In experiments on undoped CdCr2Se4 (Fd-3m), the band gap is 1.3 eV (300 K).
Q: What does hybrid DFT (HSE06) give for a neutral cadmium-on-chromium antisite defect in spinel cadmium chromium selenide (28 atoms per supercell)?
A: The computed largest spacing between adjacent energy levels near the Fermi level is 0.749 eV, the computed occupied-unoccupied gap is 0.000 eV, the net spin magnetic moment per cell is 20 μ_B and the largest atomic spin magnetic moment is 3.181 μ_B.

Q: What does DFT (LDA) give for a substitutional silver impurity at the manganese site in manganese titanate-II (on 1 of 8 sublattice sites)?
A: The net spin magnetic moment per cell is 4 μ_B and the largest atomic spin magnetic moment is 4.452 μ_B.

Task: estimate the MACE-MPA-0 (machine-learned potential) result for a substitutional sulfur impurity at the nitrogen site (site 1 of 2) in Li16 N8 Nb2 O1 (R-3, no. 148) (on 1 of 8 sublattice sites).
Answer: substitution energy -0.04 eV

Q: What does RPBE give for Mg1 Mn1 O8 Rh4 (F-43m, no. 216)?
A: The computed VBM–CBM gap is 0.85 eV.

Task: estimate the DFT (r2SCAN) result for the (100) surface of TiW (Cmmm) (7.8 Å film).
Answer: electron work function 3.79 eV

Task: estimate the PBE+D3(BJ) result for an isolated sheet of Ge1 I2 La1 Y1 (R3m, no. 160) (1 ML) (remark: doubtful).
Answer: conduction band minimum below the vacuum level 4.53 eV

When CaF2 (Fm-3m) is measured, the formation enthalpy is -291.5 kcal/mol (298 K).
Q: What does DFT-PBE give for orthorhombic calcium fluoride?
A: The enthalpy of formation is -3.85 eV per atom.

In experiments on Ga2O3 (R-3c), a = 4.98, c = 13.49 Å (corundum type).
Q: What does DFT-PBEsol give for α-Ga2O3 (R-3c)?
A: The unit cell dimension a is 5.006 Å and the lattice parameter c is 13.46 Å.

Q: What does DFT-PBEsol give for an arsenopyrite-type FeSbS(010) slab (11.7 Å thick film) (remark: doubtful)?
A: The conduction band minimum below the vacuum level is 4.67 eV.

Q: What does DFT-PBEsol give for Ti2Nb2CoRu3 (Fmmm)?
A: The magnetic moment is 0.24 μB per atom.

Task: estimate the PET-OMat-S+D3(BJ) (machine-learned potential) result for a neutral hafnium vacancy defect in hafnium tetrachloride (HfCl4) (P-1, no. 2) (30-atom simulation cell, Cl-rich chemical potentials).
Answer: energy of formation -0.25 eV

Q: What does PET-OMat-S (machine-learned potential) give for a Si4 Ta1 Ti1(100) slab (Pmma, no. 51) (5.3 Å thick film)?
A: The surface formation energy is 1.63 J/m2.

Task: estimate the DFT-PBE result for the (010) surface of NbMo (Cmmm) (4.6 Å film).
Answer: avg. NN distance r_NN 2.613 Å, vertical distance between the film's topmost and bottommost nuclei 2.329 Å and shortest interatomic distance 2.445 Å

Q: What does optB88-vdW give for an isolated sheet of Pt1 S2 Se2 Zr1 (Pm, no. 6) (2-layer slab) (remark: doubtful)?
A: The conduction band minimum below the vacuum level is 4.96 eV.

Q: What does DFT-PBEsol give for the (010) surface of SiGeO4 (Cmmm) (12.4 Å film)?
A: The conduction band minimum below the vacuum level is 5.75 eV.

Q: What does DFT (r2SCAN) give for O substituting for N in Zr2CN (Pmmm) (under +3% of biaxial strain in the (100) plane ({110} on the underlying cubic axes), 1 in 8)?
A: The substitution energy is -1.76 eV.